Q: What does rSCAN give for hexagonal ordered Cs0.5Li0.5Te (P63/mmc) (under 1.5 GPa pressure)?
A: The average volume per atom is 37.6 A^3/atom.

Task: estimate the DFT (PBE) result for trigonal ordered Sn0.75Si0.25 (P3m1) (-1% biaxial strain parallel to (0001)).
Answer: average volume per atom 31.6 A^3/atom

Task: estimate the DFT-LDA result for rhombohedral TiMo (R-3m).
Answer: average volume per atom 15.3 A^3/atom

Task: estimate the MACE-MPA-0 (machine-learned potential) result for tetragonal HfGeSi2O8 (I-4m2).
Answer: average volume per atom 10.3 A^3/atom

Task: estimate the rigid-ion Morse (force field) result for tetragonal SrCaTi2O6 (I-42m) (ε_[110] = -1%, uniaxial).
Answer: average volume per atom 11.7 A^3/atom

Task: estimate the SevenNet-l3i5 (machine-learned potential) result for orthorhombic InAl5Sb2As4 (Pmm2).
Answer: average volume per atom 26.8 A^3/atom

Task: estimate the PET-OMAD-S (machine-learned potential) result for niobium (under 4 GPa pressure).
Answer: average volume per atom 17.1 A^3/atom
Measurements on Nb (Im-3m) at ambient pressure find a volume of 17.98 Å³/atom (diffraction).

Q: What does PET-OMat-S (machine-learned potential) give for SrMnSbF (P4/nmm) (+1.5% biaxial strain in the (001) plane) (remark: doubtful: it relaxed to a cell whose proportions differ from the given one's by over 8%)?
A: The average volume per atom is 24.2 A^3/atom.

Q: What does DFT (PBE) give for rhombohedral barium titanate (ε_[0001] = +1%, uniaxial)?
A: The average volume per atom is 13.7 A^3/atom.
Experiment gives unstrained BaTiO3 (R3m) a volume of 12.84 Å³/atom (diffraction).

Q: What does DFT (PBEsol) give for cubic MgAgZnPb (F-43m)?
A: The average volume per atom is 20.5 A^3/atom.

Task: estimate the DFT (PBEsol) result for orthorhombic IrNiGe2 (Pmn21).
Answer: average volume per atom 14.4 A^3/atom

Task: estimate the DFT (PBEsol) result for Fe2Te3 (P-31c).
Answer: average volume per atom 19.9 A^3/atom